| Compound | Space group | System | Method | Remark | Net moment [μB per atom] | experiment |
|---|---|---|---|---|---|---|
| tetragonal Hf5NbFe4 | P4/mmm, no. 123 | (101)-oriented surface, d_slab = 9.2 Å | DFT-PBEsol | doubtful | 0.1 | - |
| tetragonal BaMnFeP2 | I-4m2, no. 119 | - | BEEF-vdW | doubtful | 0.2 | - |
| CoPd2Al3 | P4/mmm | (110) surface, 4.1 Å film | DFT-HSE06 | - | 0.3 | - |
| orthorhombic SrMn2SiGe | Cmcm, no. 63 | - | PBEsol+SOC | doubtful: the result may owe much to the strain of another method's geometry | 1.3 | - |
| monoclinic chromium diarsenide (CrAs2) | C2/m, no. 12 | (100)-oriented surface, d_slab = 3.8 Å | DFT-r2SCAN | - | 0.9 | - |
| rhombohedral RbGdO2 | R-3m, no. 166 | (11-20)-oriented surface, d_slab = 3.5 Å | DFT-PBEsol | - | 1.8 | - |
| tetragonal RuCoNi | I4mm, no. 107 | - | r²SCAN+rVV10 | doubtful | 1.0 | - |
| monoclinic Mn3Rh2Se8 | C2/m, no. 12 | - | r²SCAN+rVV10 | not the ground state | 0.8 | - |
| tetragonal YbFe4Ge2 | P42/mnm, no. 136 | (100)-oriented surface, d_slab = 3.5 Å | rMS-RPBEl | 4f moments left out | 1.2 | - |
| TaNi3 | - | film with its surfaces parallel to the (0001) planes, thickness of about 13 Å, with substitution of the outermost Ni by Co | HSE12 | - | 0.2 | - |
| rhombohedral RhNiCu2 | R-3m, no. 166 | (11-20)-oriented surface, d_slab = 7.7 Å | DFT-HSE06 | - | 0.3 | - |
| ZnMoF6 | R-3 | (11-20) surface, 13.0 Å film | DFT-r2SCAN | - | 0.2 | - |
| monoclinic FeIr5 | Cm, no. 8 | (010)-oriented surface, d_slab = 6.8 Å | DFT-PBEsol | - | 0.5 | - |
| rhombohedral MnFe4 | R-3m, no. 166 | (0001)-oriented surface, d_slab = 4.0 Å | DFT-r2SCAN | - | 3.0 | - |
| Ti2GaN | - | film with its surfaces parallel to the (11-20) planes, film thickness ~9 Å, plane indexed on the ordered lattice, Hf replacing the outermost Ti atoms | DFT-HSE06 | - | 0.1 | - |
| NaSmSe2 | R-3m | - | DFT-r2SCAN | - | 1.2 | - |
| SrCuO2 | - | film with its surfaces parallel to the (100) planes, thickness of about 9 Å, with substitution of the outermost Cu by Ni | optB88-vdW | - | 0.1 | - |
| monoclinic CoFePtNi | P2/m, no. 10 | - | DFT-r2SCAN | - | 1.5 | Fe0.25Co0.25Ni0.25Pt0.25 (alloy, Fm-3m): saturation moment per atom = 1.464 μB (magnetization isotherm at 50 K) |
| cubic Ba2CrNbO6 | Fm-3m, no. 225 | - | rSCAN | not the ground state | 0.3 | - |
| cubic MnRuCoSn | F-43m, no. 216 | (110)-oriented surface, d_slab = 8.6 Å | DFT-PBEsol | - | 1.0 | - |
| tetragonal Sr2Mn3As2O2 | I4/mmm, no. 139 | (100)-oriented surface, d_slab = 5.8 Å | DFT-HSE06 | - | 1.4 | - |
| ScIrCoGa | F-43m | (110) surface, 10.7 Å film | DFT-PBEsol | - | 0.1 | - |
| tetragonal U2BiN2 | I4/mmm, no. 139 | (101)-oriented surface, d_slab = 3.7 Å | DFT (LDA) | - | 0.6 | - |
| Cs2LiFeCl6 | - | film with its surfaces parallel to the (110) planes, thickness of about 14 Å, with substitution of the outermost Cl by Br | HISS | - | 0.5 | - |